DFT results

CaZn3In intermetallic (space group #107)
functional: GGA-PBEsol
lowest ω_opt(Γ) (< 0 if imaginary): 54.84 1/cm

InS (space group R-3m)
functional: r2SCAN+D4
computed direct band gap: 1.214 eV
measured: InS (Pnnm): smallest direct gap = 2.44 eV (single crystal, 300 K, optical measurements)

Sc2O2ClBr (space group #99)
functional: HSE
computed direct band gap: 5.397 eV

VMoGe4 (vanadium molybdenum germanide) (space group #12)
functional: r²SCAN
cell parameter a: 8.828 angstrom
cell parameter along the b axis: 3.292 angstrom
unit-cell parameter c: 6.570 angstrom
density: 8.197 g/cm³
average distance from each atom to its closest neighbor: 2.654 angstrom
conventional unit-cell parameter β: 111.8 °

ScMo5 intermetallic (space group #12), -1.5% (001) biaxial strain
functional: HSEsol
computed bandgap: 0.00 eV

HfPtSSe3 (space group #156), at 1.5 GPa
functional: HISS
computed direct band gap: 1.874 eV

AgCuGa2Se4 (silver copper gallium selenide) (space group #121)
functional: HISS+SOC
volume: 23.2 A^3/atom

Al2SnSi3O11 (space group #1)
functional: r2SCAN+D3(BJ)
volume: 13.2 A^3/atom

Ti2ReB2 (titanium rhenium boride) (space group #127)
functional: r²SCAN
electron-phonon resistivity at 300 K: 11.4 uOhm cm

Cd2HgZnSTe3 (space group Amm2)
functional: r2SCAN+SOC
volume: 30.9 A^3/atom

NiCu2Pt intermetallic (space group #123), fixed NiCu2In cell
functional: r²SCAN
net magnetization: 0.17 μB/atom

ordered BaSe0.25Te0.75 (space group #47), -1.6% (001) biaxial strain
functional: r²SCAN
energy relative to the unstrained structure: 4.373 meV per atom
mean in-plane normal stress in the tension-positive convention: -1.054 GPa